NbMnGe (P-62m): calculated and measured properties

### Lattice constant a
| source | value | notes |
|---|---|---|
| DFT (PBEsol) | 6.443 Å | calculated |
| DFT (LDA) | 6.379 Å | calculated |
| measured | 6.54 Å | diffraction |
| measured | 6.54 Å | hexagonal |

### Volume
| source | value | notes |
|---|---|---|
| MACE-MPA-0 (machine-learned potential) | 14.97 Å³/atom | calculated |
| DFT (PBEsol) | 14.11 Å³/atom | calculated |
| DFT (r2SCAN) | 15.39 Å³/atom | calculated |
| DFT (PBE) | 14.88 Å³/atom | calculated |
| DFT (LDA) | 13.73 Å³/atom | calculated |
| measured | 14.94 Å³/atom | diffraction |

### Lattice constant c
| source | value | notes |
|---|---|---|
| DFT (LDA) | 3.506 Å | calculated |
| DFT (PBEsol) | 3.533 Å | calculated |
| measured | 3.631 Å | diffraction |